When MgGeN2 (Pna21) is measured, the band gap is 4.28 eV (film, optical transmittance). According to DFT (r2SCAN), MgGeN2 (R-3m, no. 166) (-3% biaxial strain in the (10-10) plane, other dimensions held) has a computed E_g of 3.3 eV.